Computed values

Task: estimate the HSE06 result for Gd incorporated on the Cd sublattice (GdCd) in stannite copper cadmium tin sulphide (substitution level 1/4).
Answer: calculated largest spacing between adjacent energy levels near the Fermi level 0.921 eV and calculated highest occupied to lowest unoccupied eigenvalue gap 0.000 eV
When undoped Cu2CdSnS4 (I-42m) is measured, the optical gap is 1.37 eV.

Q: What does HSE06 give for Ac3O4I (P4/mmm, #123)?
A: The calculated largest spacing between adjacent energy levels near the Fermi level is 3.857 eV and the calculated highest occupied to lowest unoccupied eigenvalue gap is 3.857 eV.

Q: What does HSE06 give for a neutral N vacancy (VN) (next to 3 Ga and 1 In) in InGa6AlN8 (F-43m, #216) (supercell size: 32 atoms)?
A: The calculated largest spacing between adjacent energy levels near the Fermi level is 2.000 eV and the calculated highest occupied to lowest unoccupied eigenvalue gap is 0.000 eV.

Task: estimate the LDA result for S incorporated on the Cl sublattice (SCl) in K4AuCl3 (Pm-3m, #221) (substitution level 1/12).
Answer: calculated largest spacing between adjacent energy levels near the Fermi level 3.189 eV and calculated highest occupied to lowest unoccupied eigenvalue gap 0.000 eV

Task: estimate the HSE06 result for AISe (R-3m, #166).
Answer: calculated largest spacing between adjacent energy levels near the Fermi level 0.314 eV and calculated highest occupied to lowest unoccupied eigenvalue gap 0.314 eV
In experiments on AgInSe2 (I-42d), the band gap is 1.23 eV (approximate).

Task: estimate the HSE06 result for high-temperature hexagonal barium aluminum oxide.
Answer: calculated largest spacing between adjacent energy levels near the Fermi level 5.603 eV and calculated highest occupied to lowest unoccupied eigenvalue gap 5.603 eV
Experimentally, BaAl2O4 (P63) has an optical gap of 6.5 eV (roughly, at 10 K, by ultraviolet excitation spectroscopy, on a powder).

Q: What does r2SCAN give for In incorporated on the Si sublattice (InSi) in chalcopyrite zinc silicon diarsenide (substitution level 1/8)?
A: The calculated largest spacing between adjacent energy levels near the Fermi level is 1.336 eV and the calculated highest occupied to lowest unoccupied eigenvalue gap is 0.000 eV.
In experiments on undoped ZnSiAs2 (I-42d), the band gap is 1.7 eV.

Q: What does HSE06 give for stannite copper cadmium germanium selenide (remark: doubtful)?
A: The calculated largest spacing between adjacent energy levels near the Fermi level is 0.922 eV.
Measurements on it find a band gap of 1.29 eV (stannite, 300 K, indirect).

Q: What does HSE06 give for Ag2In2STe3 (C2, #5)?
A: The calculated largest spacing between adjacent energy levels near the Fermi level is 1.046 eV and the calculated highest occupied to lowest unoccupied eigenvalue gap is 1.046 eV.

Task: estimate the HSE06 result for a neutral Br vacancy in FrMnBr3 (P63/mmc) (30-atom cell) (remark: not the ground state).
Answer: calculated largest spacing between adjacent energy levels near the Fermi level 3.297 eV, calculated highest occupied to lowest unoccupied eigenvalue gap 0.046 eV, total spin moment ms of the cell 29 Bohr magnetons and maximum site-projected spin moment 4.536 Bohr magnetons

Q: What does r2SCAN give for Ag incorporated on the Mn sublattice (AgMn) in SrCaMnSe3 (Cmcm, #63) (substitution level 1/6) (remark: not the ground state)?
A: The calculated largest spacing between adjacent energy levels near the Fermi level is 1.446 eV and the calculated highest occupied to lowest unoccupied eigenvalue gap is 0.000 eV.

Task: estimate the MS1 result for Ti substituting for Hf in HfGeO4 (I41/a) (1 in 4).
Answer: calculated largest spacing between adjacent energy levels near the Fermi level 3.180 eV and calculated highest occupied to lowest unoccupied eigenvalue gap 3.180 eV